Computed values

formula	space group	case	method	remark	result	measured
Hf4Ni4BiSb3	Pmm2	-	r2SCAN+D3(BJ)	-	density of electronic states g(E) within roughly 0.4 eV on either side of the Fermi level 0.554 states/eV per atom; total energy with respect to the Fmm2-ordered phase -0.711 meV/atom	-
Co2Ir3NiAl6	Pm	on the lattice of Co2Cu3NiAl6	GGA-PBEsol	-	density of electronic states g(E) within roughly 0.4 eV on either side of the Fermi level 0.375 states/eV per atom; spin polarization P close to the Fermi level 7.58 %; largest atomic spin magnetic moment 0.361 Bohr magnetons	-
Ru$_3$GaGe$_2$	P6/mmm	P6/mmm-ordered, unlike-pair fraction 60%	r²SCAN	-	density of electronic states g(E) within roughly 0.4 eV on either side of the Fermi level 0.962 states/eV per atom	-
RhCo$_3$Ni$_2$Cu$_6$	I4/mmm	-	GGA-PBEsol	-	density of electronic states g(E) within roughly 0.4 eV on either side of the Fermi level 1.186 states/eV per atom; spin polarization P close to the Fermi level -67.44 %; Voigt–Reuss–Hill shear modulus 68.19 GPa; E$_{Hill}$ 183.6 GPa; C$_{11}$ 251.6 GPa; C$_{12}$ 180.8 GPa	-
NbMn$_8$Co$_3$	P3m1	-	r²SCAN	doubtful	density of electronic states g(E) within roughly 0.4 eV on either side of the Fermi level 0.794 states/eV per atom; spin polarization P close to the Fermi level -10.00 %; C$_{11}$ 52.79 GPa; C$_{12}$ -64.10 GPa; C$_{13}$ 50.47 GPa; C$_{33}$ 221.9 GPa	-
NiTaF6	I4/mmm	-	DFT-LDA	-	density of electronic states g(E) within roughly 0.4 eV on either side of the Fermi level 0.663 states/eV per atom; spin polarization P close to the Fermi level -55.93 %; largest atomic spin magnetic moment 1.080 Bohr magnetons	-
ordered NbS0.5Se0.5Te	P3m1	ε_biax = +1% in the (0001) plane, all other strains zero	r2SCAN+rVV10	-	density of electronic states g(E) within roughly 0.4 eV on either side of the Fermi level 0.727 states/eV per atom; elastic strain energy 2.779 meV/atom; direction-averaged in-plane stress σ$_{ip}$ (positive for tension) 1.692 GPa	-
Nb$_2$MnCu$_9$	P4/mmm	-	HSE	not the ground state	density of electronic states g(E) within roughly 0.4 eV on either side of the Fermi level 0.443 states/eV per atom; spin polarization P close to the Fermi level -31.24 %; largest atomic spin magnetic moment 4.378 Bohr magnetons	-
TiCr2NbO8	C222	at 6 GPa	vdW-DF-cx	-	density of electronic states g(E) within roughly 0.4 eV on either side of the Fermi level 0.284 states/eV per atom; spin polarization P close to the Fermi level 98.08 %; largest atomic spin magnetic moment 2.313 Bohr magnetons	-
FeAu	R-3m	spins alternating (11-20) planes	PBEsol+SOC	-	density of electronic states g(E) within roughly 0.4 eV on either side of the Fermi level 1.285 states/eV per atom; largest atomic spin magnetic moment 2.684 Bohr magnetons; maximum absolute local orbital moment 0.034 Bohr magnetons; E − E$_{FM}$ (reference started ferromagnetic) 231.7 meV per Fe atom	FeAu (P4/mmm): ordered moment 2.5 μB (film, for Fe)
Pd$_2$PTe$_3$	P-3m1	-	rev-vdW-DF2	-	density of electronic states g(E) within roughly 0.4 eV on either side of the Fermi level 0.391 states/eV per atom	-
Hf$_4$MoGa	P4/mcc	-	GGA-PBEsol	-	density of electronic states g(E) within roughly 0.4 eV on either side of the Fermi level 0.932 states/eV per atom	-